Simulation summary

FeBaSO6 (P312, no. 149) was studied in SevenNet-l3i5 (machine-learned potential), where its softest optical mode frequency at q = 0 (negative if unstable) equals 92.96 cm-1.
Within PBEsol, Al3Ag2La (P6/mmm, no. 191) is found to have a C33 of 176.5 GPa, a C44 of 58.16 GPa, a directionally averaged bare plasma frequency of 4.388 eV, an unscreened plasma energy in the basal plane of 4.533 eV, a Drude plasma energy ħω_p along the c axis of 4.080 eV and an orientation-averaged ρλ product of 17.92 10⁻¹⁶ Ω m².
Within CHGNet 0.3.0 (machine-learned potential), T′-CuLa2O4 is found to have a softest optical mode frequency at q = 0 (negative if unstable) of 90.28 cm-1.
Within r2SCAN+rVV10, Ga2Re2YC (P4/mmm, no. 123) (remark: doubtful: it includes the strain energy of another functional's geometry) is found to have a formation energy of -0.34 eV/atom.
InAl3P3Sb (Pmm2, no. 25) was studied in PBEsol, where its formation energy equals -0.34 eV/atom.
MoZr2HfN4 (I4/mmm, no. 139) was studied in HSE06, where its electronic density of states near the Fermi level (within about 0.2 eV) equals 0.417 states/eV per atom.
Within HSE06, SnBe2SiAs4 (I-4, no. 82) is found to have a formation energy of -0.27 eV/atom.
Within PBEsol, BaS2 (I4/mmm, no. 139) (remark: without LO-TO splitting) is found to have a highest optical phonon frequency at Γ of 501 cm-1. Experimentally, BaS2 (C2/c) has a highest zone-centre phonon of 474 cm⁻¹ (nanostructure, Raman).
DySBr (Pmmn, no. 59) was studied in rVV10, where its atomic volume equals 29.2 Å^3/atom.
Al2Pt2LaB (P4/mmm, no. 123) was studied in MACE-MPA-0 (machine-learned potential) (remark: without LO-TO splitting), where its highest optical phonon frequency at Γ equals 462 cm-1.
Within LAK, RuZr2N3 (P-3m1, no. 164) (same cell size and shape as Zr2NbN3) is found to have an electronic density of states near the Fermi level (within about 0.2 eV) of 0.307 states/eV per atom.
TiSe2 (Pbcn) was studied in GFN1-xTB (tight binding) (remark: doubtful: it relaxed to a cell whose proportions differ from the given one's by over 8%), where its electronic density of states near the Fermi level (within about 0.4 eV) equals 1.708 states/eV per atom.
KTaSe2 (P-6m2) was studied in PET-OMat-S+D3(BJ) (machine-learned potential), where its bulk modulus K equals 71 GPa.
Within PBEsol on HSE06 bands with spin–orbit coupling, α-GaAgO2 (R-3m, no. 166) is found to have an orientation-averaged electron mobility at 300 K of 245.9 cm²/Vs, a μe in the basal plane at 300 K of 192.7 cm²/Vs, an electron mobility along the c axis at 300 K of 352.3 cm²/Vs, an orientation-averaged mobility of holes at 300 K of 27.96 cm²/Vs, a μh (⊥ c, 300 K) of 28.85 cm²/Vs and a μh (∥ c, 300 K) of 26.19 cm²/Vs.
ZrGe (Fm-3m, no. 225) was studied in PET-MAD-S 1.6 (machine-learned potential), where its atomic volume equals 20.4 Å^3/atom.
Within r²SCAN, InRu2Y3 (P4/mmm, no. 123) (+2% equibiaxial strain in (110)) is found to have a softest optical mode frequency at q = 0 (negative if unstable) of 58.67 cm-1.
Within HISS, ZrRb2ClI3Br2 (Cm, no. 8) is found to have a calculated smallest direct gap of 3.383 eV.
SrZrAs2O8 (C2/m) was studied in HSE06, where its calculated smallest direct gap equals 5.466 eV, its arithmetic mean of the Voigt and Reuss shear moduli equals 36.26 GPa, its Young's modulus (Voigt–Reuss–Hill average) equals 89.18 GPa, its ν (Hill average) equals 0.230, its aggregate compressional wave velocity VP equals 4.993 km/s and its vt (polycrystal) equals 2.958 km/s.
Within r2SCAN+D3(BJ)-ATM, Cs2Na2TiTe4 (C222) is found to have an average ε∞ of 4.245 and a long-wavelength index of refraction (isotropic average) of 2.060.
Pt5SnP (P4/mmm) was studied in RPA@r2SCAN, where its formation energy equals -0.40 eV/atom.
Rh4CuCoTi6 (I4/mmm, no. 139) was studied in r²SCAN (remark: doubtful: the cell and its end members may not have kept one structure), where its formation energy referenced to the P4/mmm phases of Ti3CoRh2 and Ti3CuRh2 equals 0.209 meV atom⁻¹.
Ga5InPd2Ir4 (I4/mmm, no. 139) was studied in HSE06, where its atomic volume equals 14.6 Å^3/atom.
thortveitite-type Sc2Si2O7 (-1.5% equibiaxial strain in (100)) was studied in HSE06, where its atomic volume equals 11.3 Å^3/atom. In the lab, unstrained Sc2Si2O7 (C2/m) shows a volume of 11.47 Å³/atom (diffraction).
Within r²SCAN, CdHgZn2S4 (Cm) (remark: without LO-TO splitting) is found to have a highest optical phonon frequency at Γ of 317 cm-1.